SnAg2 [R-3m, #166] by revPBE => formation energy 0.07 eV/atom
zinc telluride [R3m, #160] by DFT (LDA) => formation energy -0.38 eV/atom [lab value: ZnTe (F-43m): formation enthalpy -120 kJ/mol (298 K, thermochemical tables)]
Ba2Cl3F [Pn-3m, #224] by DFT-PBEsol => formation energy -2.84 eV/atom
AlPt2Ti [P4mm, #99] by PET-OMAD-S (machine-learned potential) => formation energy -0.83 eV/atom